| formula | symmetry | system | measured | method | result |
|---|---|---|---|---|---|
| Sn3Ag | P-6m2, no. 187 | - | - | MACE-MPA-0 (machine-learned potential) | Voigt–Reuss–Hill shear modulus 3.51 GPa; VRH Young's modulus 10.29 GPa; c11 52.84 GPa; c12 48.98 GPa; c13 47.29 GPa; c33 59.88 GPa |
| norsethite MgBaC2O6 | R-3m, no. 166 | biaxially strained by +0.75% in the (10-10) plane | unstrained MgBaC2O6 (R-3m): volume 12.21 Å³/atom (diffraction) | PBE | volume per atom 12.7 Å³ per atom |
| Ru2CaSrO6 | I-42m, no. 121 | - | - | PBEsol | volume per atom 11.6 Å³ per atom |
| AlCuTe2 | R-3m, no. 166 | - | - | rSCAN | DOS near E_F (about ±0.2 eV) 0.403 states/eV per atom; ⟨v_F⟩ 5.362 10⁵ m/s |